First-principles data

When YPt2 (Fd-3m) is calculated with GGA-PBE, the bulk elastic modulus is 163 GPa.

When BaLaTi2O6 (P4/mmm) is calculated with r²SCAN, the bulk elastic modulus is 189 GPa.

When SrEuSi4 (I-4m2) is calculated with r²SCAN, the bulk elastic modulus is 62 GPa.

When GdRh2Zn (Fm-3m) is calculated with r²SCAN, the bulk elastic modulus is 138 GPa.

When TiV2MoC4 (P3m1) is calculated with r²SCAN, the bulk elastic modulus is 316 GPa.

When monoclinic silver(I) carbonate is calculated with r2SCAN+rVV10, the bulk elastic modulus is 75 GPa.

When rubidium calcium chloride (Pm-3m) is calculated with r²SCAN, the bulk elastic modulus is 27 GPa.

We ran r²SCAN on CaRhIn2 (Cmcm) and found that its bulk elastic modulus is 71 GPa.

When InZrTe2 (R-3m) is calculated with r2SCAN+rVV10, the bulk elastic modulus is 39 GPa.

When CrNiB (Pnma) is calculated with r²SCAN, the bulk elastic modulus is 209 GPa.

We ran r²SCAN on La2Au2Cd (P4/mbm) and found that its bulk elastic modulus is 70 GPa.

We ran r²SCAN on ScTi2Cu2P4 (P-3m1) (no spin) and found that its bulk elastic modulus is 131 GPa.

When Ta3CP (Cmcm) is calculated with r²SCAN, the bulk elastic modulus is 260 GPa.

We ran r²SCAN on ZrRhGe (Pnma) and found that its bulk elastic modulus is 178 GPa.

We ran r2SCAN+U on CsNiInF6 (F-43m) and found that its bulk elastic modulus is 84 GPa.

We ran r2SCAN+U on gamma-ferric oxyhydroxide (Cmc21) and found that its bulk elastic modulus is 93 GPa. As measured, FeO(OH) (Pnma) has a bulk modulus of 111 GPa (compression to 24.5 GPa at room temperature).

When LaB2C2 (P4/mbm) is calculated with r²SCAN, the bulk elastic modulus is 169 GPa.

We ran r²SCAN on AuGa2Te4 (I4/m) and found that its bulk elastic modulus is 24 GPa.

We ran r²SCAN on GdSc2B6 (C2/m) and found that its bulk elastic modulus is 179 GPa.

When half-Heusler LuAuSn is calculated with r²SCAN, the bulk elastic modulus is 96 GPa.

When cerium hexaboride (Pm-3m) (nonmagnetic calculation) is calculated with GGA-PBE, the bulk elastic modulus is 175 GPa. As measured, CeB6 (simple cubic hexaboride, Pm-3m) has a bulk modulus of 166 GPa (300 K, x-ray diffraction under pressure).

When GdIrAgH6 (F-43m) is calculated with r²SCAN, the bulk elastic modulus is 78 GPa.

When CoPtO2 (R-3m) is calculated with r²SCAN, the bulk elastic modulus is 264 GPa.

When CrMnB4 (P-6m2) is calculated with GGA-PBE, the bulk elastic modulus is 274 GPa.

We ran r2SCAN+U on VOClF (Ima2) and found that its bulk elastic modulus is 53 GPa.

We ran GGA-PBE on Sc2TiNi3Si3 (Amm2) and found that its bulk elastic modulus is 145 GPa.

When RbNaS (P4/nmm) is calculated with GGA-PBE, the bulk elastic modulus is 22 GPa.

We ran r²SCAN on Be11C4N2 (C2/m) and found that its bulk elastic modulus is 171 GPa.

We ran r²SCAN on Ti2FeGa8 (P4/mmm) and found that its bulk elastic modulus is 108 GPa.

We ran GGA-PBE on Zr2SiOS2 (P4/nmm) and found that its bulk elastic modulus is 142 GPa.

We ran GGA-PBE on ZrTaRu2 (Fm-3m) (nonmagnetic calculation) and found that its bulk elastic modulus is 216 GPa.

We ran r²SCAN on Lu2Pd2Pb (P4/mbm) and found that its bulk elastic modulus is 97 GPa.